Ba3Au intermetallic in R-3m, no. 166, (11-20) facet, 11.5 Å film
functional: MVS
work function: 2.4 eV

zirconium aluminum nitride Zr4AlN3 in P63/mmc, no. 194, C_N (site 1 of 2), 1 in 18
functional: DFT-PBEsol
density of states within about 0.4 eV of the Fermi level: 0.243 states/eV per atom

Rb3MgH5 in I4/mcm
functional: WC
calculated widest gap near the Fermi level: 2.882 eV
calculated gap between filled and empty levels: 2.882 eV

ordered In0.6Al0.4As in C2/m, no. 12, V_As[0] (site 1 of 3), 30-atom cell, from the pure elements
functional: DFT-PBEsol
formation energy: 0.3 eV

Mg4SnSiO8 in C2/m, neutral Si interstitial, 28-atom cell, from the pure elements
functional: DFT (LDA)
remark: doubtful: it includes the strain energy of another functional's geometry
formation energy: 3.7 eV

MoTlOI4 in C2, no. 5, two-dimensional (2D) nanosheet, 1 layer
functional: r2SCAN+rVV10
remark: not the ground state
net magnetic moment: 0.1 μB/atom

RhBi2 in P21/c, (001) surface, 9.3 Å film
functional: DFT-HSE06
density of states within about 0.2 eV of the Fermi level: 0.499 states/eV per atom

CdZn4SeTe4 in Imm2
functional: BEEF-vdW
hole mass (harmonic mean over directions): 0.196 m_e

Hf3RuPd2 in P4/mmm
functional: r2SCAN-L
remark: doubtful: it includes the strain energy of another functional's geometry
formation energy: -0.6 eV/atom

RuIr3 in P63/mmc
functional: DFT-HSE06
density of states within about 0.2 eV of the Fermi level: 0.884 states/eV per atom

V2Pd intermetallic in Fd-3m, no. 227, neutral antisite vanadium on the Pd sublattice, 24-atom cell
functional: DFT-PBEsol
density of states within about 0.4 eV of the Fermi level: 0.925 states/eV per atom

scandium nickel germanide ScNi2Ge3 in I4/mmm, no. 139, (101) facet, 7.7 Å film
functional: PET-OMat-S (machine-learned potential)
surface energy: 1.3 J/m2

ordered Mg0.25Zn0.75O in Cmmm, no. 65, Zn_Mg[0], 32-atom cell
functional: DFT-PBEsol
calculated widest gap near the Fermi level: 1.230 eV
calculated gap between filled and empty levels: 1.230 eV
measured: Mg0.25Zn0.75O (alloy, wurtzite, P63mc): band gap = 3.8 eV (film, 300 K, optical absorption)

Si13C in Imm2, no. 44, V_Si[0] (site 4 of 7), 28-atom cell
functional: DFT (LDA)
remark: doubtful
net spin moment of the cell: 0.310 μB
largest spin moment on one atom: 0.043 μB

Sc2ZrIr9 intermetallic in P4/mmm, no. 123
functional: DFT-r2SCAN
density of states within about 0.4 eV of the Fermi level: 0.845 states/eV per atom

avogadrite (KBF4) in Pnma, no. 62
functional: PET-MAD-S 1.6+D3(BJ) (machine-learned potential)
formation energy: -3.3 eV/atom
measured: formation enthalpy = -1887 kJ/mol (single crystal, 298 K, reaction calorimetry)

Ta2WMn intermetallic in Pmma, no. 51
functional: r2SCAN+rVV10
volume: 15 Å³/atom

hafnium cobalt germanide HfCo4Ge6 in I-42m, no. 121
functional: PET-OMat-S (machine-learned potential)
formation energy: -0.3 eV/atom

ordered Cd0.5Zn0.5S0.25Se0.75 in Amm2, no. 38, V_Zn[0] (next to 4 Se), 32-atom cell
functional: DFT-HSE06
remark: doubtful
net spin moment of the cell: 2 μB

ordered InAs0.875Sb0.125 in R3, no. 146, As_In[0] (site 1 of 4), 32-atom cell, from the pure elements
functional: r2SCAN+SOC
remark: doubtful: it includes the strain energy of another functional's geometry
formation energy: 1.3 eV

Sb4O5Br2 in P21/c, no. 14, H_i[0], 44-atom cell, from the pure elements
functional: DFT-PBEsol
formation energy: 1.1 eV

YAgSn intermetallic in P63mc, no. 186
functional: DFT-r2SCAN
formation energy: -0.7 eV/atom

WMo2Ru3 intermetallic in P-6m2, no. 187, (11-20) facet, 4.1 Å film
functional: DFT-r2SCAN
density of states within about 0.2 eV of the Fermi level: 1.107 states/eV per atom

B2 PdCu, Lu_Pd, 1 in 16
functional: DFT-HSE06
density of states within about 0.4 eV of the Fermi level: 0.206 states/eV per atom

Nb2MoCo intermetallic in Fm-3m, no. 225, (110) facet, 8.8 Å film
functional: DFT-r2SCAN
net magnetic moment: 0.3 μB/atom

Zn3CdHg2O6 in Cm
functional: DFT-HSE06
formation energy: -0.9 eV/atom

MoAl5 intermetallic in C2/c, no. 15, Co_Al (next to 9 Al and 3 Mo), 1 in 30
functional: DFT-r2SCAN
lattice constant a: 8.485 Å
lattice constant b: 4.909 Å
lattice constant c: 9.117 Å
mean distance from the doped site to its 12 nearest neighbours: 2.731 Å
change in volume per atom: -0.725 %

RuCoNi intermetallic in C2/m, no. 12, (100) facet, 10.5 Å film
functional: SOGGA
remark: doubtful: it includes the strain energy of another functional's geometry
surface energy: 2.8 J/m2

Fr2RbNbTe4 in I-42m
functional: DFT-PBEsol
elastic constant C44: -3.76 GPa

lanthanum yttrium lutetium oxide La2YLuO6 in R3, no. 146, Lu_i[0], 30-atom cell, from the pure elements
functional: DFT-r2SCAN
remark: doubtful: the cell, or its vacuum, may be too small for this result
formation energy: 3.5 eV

vanadium sulfide V3S2 in I4/mmm, no. 139, two-dimensional (2D) nanosheet, 2 layers
functional: rev-vdW-DF2
work function: 4.5 eV

Au2ZnAt4 in P-42m, no. 111, Hg_Zn, 1 in 4
functional: TM
calculated widest gap near the Fermi level: 0.217 eV
calculated gap between filled and empty levels: 0.217 eV